Calculated properties

With DFT-PBEsol, we obtain for rhombohedral Li8WO6 (R-3) (+1.5% biaxial strain parallel to (0001)) a volume of 8.7 A^3/atom.
Calculations on tetragonal W2TiGeSi5 (I4mm) (+3% biaxial strain parallel to (001)) with DFT-PBEsol yield a mean density of states in a window of roughly ±0.2 eV centred on EF of 0.260 states/eV per atom, an E(ε) − E(0) of 31.58 meV/atom and a mean biaxial stress (tension positive) of 11.64 GPa.
Calculations on cubic Co3NiSi8 (Pm-3m) (+2.4% [001] uniaxial strain) with PET-MAD-S 1.6 (machine-learned potential) yield a volume of 12.6 A^3/atom.
Calculations on monoclinic InGaAlN3 (Cm) with PBE+D3 yield a calculated VBM–CBM gap of 1.32 eV.
As measured, unstrained FeSe (P63/mmc) has a volume of 17.02 Å³/atom (diffraction). With CHGNet 0.3.0 (machine-learned potential), we obtain for FeSe (P63/mmc) (+0.75% uniaxial strain along [1-100]) a volume of 16.0 A^3/atom.
When BaZrO3 (Pm-3m) is measured, the Poisson's ratio is 0.31 and the Debye temperature is 544 K (from elastic constants, ultrasonic pulse echo). With BLYP, we obtain for cubic BaZrO3 (Pm-3m) a Poisson's ratio (Voigt–Reuss–Hill average) of 0.243, an aggregate compressional wave velocity VP of 6.618 km s⁻¹, a polycrystalline shear wave velocity of 3.854 km s⁻¹ and an elastic Debye temperature θD of 509.3 K.
Calculations on rhombohedral In3Ga2P3As2 (R3m) (pressure: 1 GPa) with DFT-PBEsol yield a cell parameter a of 4.072 angstrom, a length of lattice vector c of 50.08 angstrom, a calculated density of 5.034 g/cm^3, a mean nearest-neighbor separation of 2.477 angstrom, a shortest bond length from In to its first coordination sphere of 2.513 angstrom and a longest In–X distance (X = first-shell neighbor) of 2.557 angstrom.
With DFT-r2SCAN, we obtain for MoSeTe (R3m) (+2.4% biaxial strain in the (0001) plane, other dimensions held) a calculated VBM–CBM gap of 0.62 eV.
With DFT-PBE, we obtain for polar orthorhombic hafnium(IV) oxide (Pca21) (-1% biaxial strain parallel to (001)) a longest Hf–X distance (X = first-shell neighbor) of 2.232 angstrom and an out-of-plane strain ε⊥ for the (001) orientation of 0.599 %.
Calculations on rhombohedral As2GaAl2N5 (R3m) with DFT (LDA) yield a calculated VBM–CBM gap of 0.00 eV.
Calculations on monoclinic La4LiGaO8 (C2/m) with SevenNet-0+D3(BJ) (machine-learned potential) yield an E_f of -3.12 eV per atom.
Calculations on trigonal MnNiO2 (P3m1) with AM05 yield a net magnetic moment μ of 1.49 μB/atom.
With DFT-PBEsol, we obtain for Sc2MnO3S (P-6m2) an E_f of -2.39 eV per atom.
Calculations on a 2D sheet of gallium monoselenide with PET-MAD-S 1.6+D3(BJ) (machine-learned potential) (remark: without LO-TO splitting) yield a top zone-centre optical mode of 302 cm^-1.
With DFT (LDA), we obtain for monoclinic Na2MnSnTe4 (Cm) (+3.6% shear deformation between [010] and [100]) a mean density of states in a window of roughly ±0.2 eV centred on EF of 0.448 states/eV per atom, a spin polarization around the Fermi energy of 31.48 % and a largest single-site spin moment (m_max) of 4.133 μ_B.
With PBE+D3(BJ), we obtain for orthorhombic TiPd4AlI2 (Imm2) a mean density of states in a window of roughly ±0.2 eV centred on EF of 0.734 states/eV per atom.
Calculations on rhombohedral TiVC2 (R-3m) with LDA (VWN) yield a mean density of states in a window of roughly ±0.4 eV centred on EF of 0.417 states/eV per atom.
With DFT-PBEsol, we obtain for orthorhombic BaCuF4 (Cmc21) a mean density of states in a window of roughly ±0.4 eV centred on EF of 0.344 states/eV per atom.
Calculations on orthorhombic CuAlSiO4 (I212121) (pressure: 3 GPa) with MACE-MPA-0 (machine-learned potential) yield a volume of 11.0 A^3/atom.
Calculations on monoclinic ZrNiGe2Si2 (C2) with DFT-PBEsol yield a mean density of states in a window of roughly ±0.2 eV centred on EF of 0.507 states/eV per atom.
Calculations on InCu7O4 (C2/m) with DFT-PBE yield a me* of 0.21 m_0.
Calculations on monoclinic CoNi3Cu2Sn2 (Pm) with DFT-PBE yield a net magnetic moment μ of 0.08 μB/atom.
Calculations on rhombohedral ZrSn3S8 (R-3m) with DFT-PBEsol yield a calculated VBM–CBM gap of 0.56 eV.
With vdW-DF-cx, we obtain for trigonal Sn2Si4C3Ge3 (P3m1) (pressure: 2 GPa) a mean density of states in a window of roughly ±0.4 eV centred on EF of 0.265 states/eV per atom.